Simulation summary

Within LDA, Cd replacing Al (next to 8 Al and 4 W) in W₂CoAl₅ (P4/mmm) (on 1 of 20 sublattice sites) (remark: doubtful: it includes the strain energy of another functional's geometry) is found to have a substitutional energy of 1.30 eV. Within PBE, the (001) surface of Na₃HF₂ (C2/m) (6.3 Å thick film) is found to have a film thickness measured between the outermost atomic centers of 5.367 Å and a separation of the closest pair of atoms of 2.211 Å. Within PBEsol, an atomically thin sheet of InSb₃Te₆ (remark: doubtful) is found to have an IP of 4.90 eV. In₂CO (P3m1) was studied in r2SCAN, where its formation energy from the elements equals -0.23 eV per atom. The (010) surface of FePdNi (Imm2) (5.3 Å thick film) was studied in BLYP, where its WF equals 4.01 eV. Within PBEsol, monoclinic Na₂CO₃ is found to have a mean nearest-neighbour (NN) distance of sodium for a coordination number of 6 of 2.469 Å. Within PBEsol, the (110) surface of AlAs (22.3 Å thick film) is found to have an IP of 5.34 eV. As measured, AlAs (F-43m) has an ionisation energy of 6 eV. Ag replacing In (site 2 of 2) in Au₂CdInSn (P6̄m2) (doped with 25% silver) was studied in PBEsol, where its unit-cell edge length a equals 4.425 Å, its c-axis lattice parameter equals 13.12 Å, its average distance from the dopant site to its 6 nearest neighbors equals 2.874 Å and its per-atom volume change ΔV/V0 equals -0.393 %. Within PBE+D3(BJ), a neutral W vacancy defect (site 2 of 3) in W₃MoSSe₇ (P3m1) (36-atom supercell, elemental reference states) is found to have an E_f of 4.87 eV. Neutral Li on the Pb site in Li₂MgPb (P6₃/mmc) (24 atoms per supercell) was studied in PBE+D3 (remark: doubtful: the moment doesn't fit the electron count, so bands are partly filled on this k-mesh), where its net spin magnetisation per cell equals 1.491 μ_B and its maximum site-projected spin moment equals 0.270 μ_B. Within PBE, the (11-20) surface of WC-type VN (P-6m2) (4.1 Å film) is found to have a WF of 3.97 eV. As measured, VN (Fm-3m) has a work function of 3.56 eV. YSc₂InN₄ (I4̄m2) was studied in PBEsol (remark: doubtful), where its total (electronic + ionic) dielectric constant equals 70.8. Te replacing Br (next to 4 Cu) in AgCu₃Cl₂Br₂ (Pm) (doped with 25% tellurium) was studied in PBEsol, where its unit-cell edge length a equals 6.644 Å, its unit-cell parameter b equals 3.867 Å, its c-axis lattice parameter equals 6.847 Å and its per-atom volume change ΔV/V0 equals 1.305 %. A neutral W vacancy defect in WTiSi₂ (Imm2) (32 atoms per supercell) was studied in PBEsol, where its mean density of states in a window of roughly ±0.4 eV centred on EF equals 0.520 states/eV per atom. Within HSE06, a neutral Se vacancy in 2H-WSe2 (P63/mmc) (under +0.8% of biaxial strain in the (0001) plane, 24-atom cell) is found to have a theoretical largest eigenvalue gap in the neighborhood of the Fermi level of 0.966 eV and a theoretical HOMO-LUMO energy gap ΔEHL of 0.966 eV. In the lab, undoped WSe2 (2H, P63/mmc) shows a band gap of 1.3 eV (time-resolved ARPES). Within PET-OMat-S (machine-learned potential), Pb₅S₄Te (I4/m) (remark: without LO-TO splitting) is found to have a highest optical phonon frequency at Γ of 198 cm^-1. The (100) surface of Fe₄Co (C2/m) (3.5 Å thick film) was studied in PBEsol (remark: doubtful), where its γ_surf equals 3.50 J/m2. NiV₂O₆ (C2/m) was studied in LDA, where its maximum site-projected spin moment equals 1.474 μ_B. Within PBE, FePtNi2 (P-6m2) is found to have a net magnetization of 1.06 μ_B/atom. The (001) surface of InGaBi₂ (P4̄m2) (4.8 Å thick film) was studied in PBE+D3(BJ) (remark: doubtful: it includes the strain energy of another functional's geometry), where its γ_surf equals 0.46 J/m2. Within SCAN, a neutral N interstitial defect in AlB2-type NbB₂ (P6/mmm) (24-atom supercell, Nb-rich conditions) (remark: doubtful: it includes the strain energy of another functional's geometry) is found to have an E_f of 4.52 eV. Within LDA, RuCuAl₄ (R3̄m) is found to have a mean density of states in a window of roughly ±0.4 eV centred on EF of 0.389 states/eV per atom. S replacing N (site 1 of 4) in Mg₂GeSiN₄ (Pc) (doped with 12.5% sulfur) was studied in r2SCAN, where its unit-cell edge length a equals 5.198 Å, its unit-cell parameter b equals 6.626 Å, its c-axis lattice parameter equals 5.650 Å, its average distance from the dopant site to its 2 nearest neighbors equals 2.307 Å and its per-atom volume change ΔV/V0 equals 9.123 %. Within PBE, WSiC₂ (R3m) is found to have a bulk modulus of 221 GPa.